Calculated properties

At the PBEsol level, LaY3Pd4O10 [Pm] (remark: without LO-TO splitting) shows a highest phonon wavenumber at q = 0 (without LO–TO splitting) of 605 cm-1.
According to HSE06, NbMoCu6 [P4/mmm] (remark: without LO-TO splitting) has a highest phonon wavenumber at q = 0 (without LO–TO splitting) of 249 cm-1.
According to PET-MAD-S 1.6 (machine-learned potential), Zr2Pt2GaSb [I-42d] (under 1 GPa pressure) (remark: without LO-TO splitting) has a highest phonon wavenumber at q = 0 (without LO–TO splitting) of 226 cm-1.
At the HSE06+D3(BJ) level, InSbSSe2 [P3m1] (remark: without LO-TO splitting) shows a highest phonon wavenumber at q = 0 (without LO–TO splitting) of 245 cm-1.
At the PBEsol level, In5P2Sb3 [I-4m2] (remark: without LO-TO splitting) shows a highest phonon wavenumber at q = 0 (without LO–TO splitting) of 286 cm-1.
According to PBEsol, CsNbI6 [R-3m] (remark: without LO-TO splitting) has a highest phonon wavenumber at q = 0 (without LO–TO splitting) of 178 cm-1.
At the PBEsol level, V2In [I4/mmm] (under biaxial strain of -3% in the (001) plane) (remark: without LO-TO splitting) shows a highest phonon wavenumber at q = 0 (without LO–TO splitting) of 304 cm-1.
According to PBEsol, ordered Mg0.2Hg0.8Se0.2Te0.8 [Imm2] (under 4 GPa pressure) (remark: without LO-TO splitting) has a highest phonon wavenumber at q = 0 (without LO–TO splitting) of 318 cm-1.
At the PBEsol level, BaSrLa2Se6 [Cm] (remark: without LO-TO splitting) shows a highest phonon wavenumber at q = 0 (without LO–TO splitting) of 201 cm-1.
At the r²SCAN level, HfZrGa [P4/nmm] (remark: without LO-TO splitting) shows a highest phonon wavenumber at q = 0 (without LO–TO splitting) of 201 cm-1.
At the PET-OMat-S (machine-learned potential) level, BeMg3S2Te2 [R3m] (remark: without LO-TO splitting) shows a highest phonon wavenumber at q = 0 (without LO–TO splitting) of 560 cm-1.
According to PBEsol, RbAuS [Cmcm] (remark: without LO-TO splitting) has a highest phonon wavenumber at q = 0 (without LO–TO splitting) of 329 cm-1.
According to r²SCAN, Li2PdO2 [Immm] (remark: without LO-TO splitting) has a highest phonon wavenumber at q = 0 (without LO–TO splitting) of 623 cm-1.
According to PBEsol, BeZn3Te4 [P-43m] (+0.75% biaxial strain in the (111) plane) (remark: without LO-TO splitting) has a highest phonon wavenumber at q = 0 (without LO–TO splitting) of 428 cm-1.
According to r²SCAN, MgCdZn2Te4 [R3m] (remark: without LO-TO splitting) has a highest phonon wavenumber at q = 0 (without LO–TO splitting) of 276 cm-1.
According to r²SCAN, SrAlF6 [Fm-3m] (keeping the CaAlF6 lattice) (remark: without LO-TO splitting) has a highest phonon wavenumber at q = 0 (without LO–TO splitting) of 704 cm-1.
According to PBEsol, W2IrPt [Cmmm] (remark: without LO-TO splitting) has a highest phonon wavenumber at q = 0 (without LO–TO splitting) of 199 cm-1.
According to PBEsol, V2O [P-3m1] (remark: without LO-TO splitting) has a highest phonon wavenumber at q = 0 (without LO–TO splitting) of 500 cm-1.
At the PBEsol level, Fe4PdPt3 [I4/mmm] (remark: without LO-TO splitting) shows a highest phonon wavenumber at q = 0 (without LO–TO splitting) of 258 cm-1.
According to PBEsol, LaScPd2Ga2 [P-3m1] (remark: without LO-TO splitting) has a highest phonon wavenumber at q = 0 (without LO–TO splitting) of 229 cm-1.
According to HSE06, NbRh3In2 [P4/mmm] (remark: without LO-TO splitting) has a highest phonon wavenumber at q = 0 (without LO–TO splitting) of 226 cm-1.
Experimentally, unstrained In2S3 (tetragonal defect spinel, I41/amd) has a highest zone-centre phonon of 367 cm⁻¹ (Raman scattering). At the r²SCAN level, corundum-type indium sulfide (under biaxial strain of -0.5% in the (10-10) plane) (remark: without LO-TO splitting) shows a highest phonon wavenumber at q = 0 (without LO–TO splitting) of 344 cm-1.
According to PBEsol, KCa2InBr6 [R3] (remark: without LO-TO splitting) has a highest phonon wavenumber at q = 0 (without LO–TO splitting) of 199 cm-1.
According to PBEsol, CaNbOsGa [F-43m] (remark: without LO-TO splitting) has a highest phonon wavenumber at q = 0 (without LO–TO splitting) of 281 cm-1.
At the PBEsol level, Ag2CdZrS4 [I-42m] (-1.5% equibiaxial strain in (100), other strain components zero) (remark: without LO-TO splitting) shows a highest phonon wavenumber at q = 0 (without LO–TO splitting) of 366 cm-1.
According to PBEsol, Nb3Ru4Cu [I4/mmm] (under biaxial strain of -3.6% in the (001) plane) (remark: without LO-TO splitting) has a highest phonon wavenumber at q = 0 (without LO–TO splitting) of 280 cm-1.
At the r²SCAN level, PdPb2 [I4/mcm] (keeping the PdIn2 lattice) (remark: without LO-TO splitting) shows a highest phonon wavenumber at q = 0 (without LO–TO splitting) of 193 cm-1.
According to PBEsol, AgTlSe2 [R-3m] (remark: without LO-TO splitting) has a highest phonon wavenumber at q = 0 (without LO–TO splitting) of 136 cm-1.
At the SevenNet-0 (machine-learned potential) level, Ni2Bi [Fd-3m] (remark: without LO-TO splitting) shows a highest phonon wavenumber at q = 0 (without LO–TO splitting) of 211 cm-1.
According to HSE06, Hf2ZnN [R-3m] (under biaxial strain of +1.2% in the (0001) plane) (remark: without LO-TO splitting) has a highest phonon wavenumber at q = 0 (without LO–TO splitting) of 528 cm-1.
At the MACE-MPA-0 (machine-learned potential) level, Ga7P3As3Sb [R3m] (-1.2% uniaxial strain along [0001]) (remark: without LO-TO splitting) shows a highest phonon wavenumber at q = 0 (without LO–TO splitting) of 361 cm-1.
According to PBEsol, Fr2KYI6 [Fm-3m] (keeping the Fr2KYBr6 lattice) (remark: without LO-TO splitting) has a highest phonon wavenumber at q = 0 (without LO–TO splitting) of 242 cm-1.